- La2MoO6 in I-42m, at 12 GPa: r²SCANh calculated direct band gap 4.746 eV, median energy of optical transitions 9.422 eV [observed: La2MoO6 (I-42m) at ambient pressure: band gap 3.65 eV (powder, absorption edge from reflection spectrum)]
- C10H4F2O2S in Pnma, at 3 GPa: DD-PBE0 calculated direct band gap 5.786 eV
- HfSe2Te2Zr in P2/m, uniaxial strain ∥ [100]: +3%: HISS calculated direct band gap 0.466 eV
- tetragonal copper cadmium germanium selenide: HSE calculated direct band gap 0.955 eV [observed: band gap 1.14 eV (powder, external quantum efficiency edge)]
- Ga4InNaSe8 in P-42m, constrained to the CuInGa4Se8 lattice: HSE calculated direct band gap 1.851 eV
- PbZrTi2O7 in P21/m, on the lattice of PbHf2ZrO7: HSE calculated direct band gap 4.183 eV
- Cd6S5Te in R3, at 1.5 GPa: GGA-PBEsol calculated direct band gap 0.876 eV
- C4H11NO2Te in Pmn21: r²SCAN+D3(BJ) calculated direct band gap 3.104 eV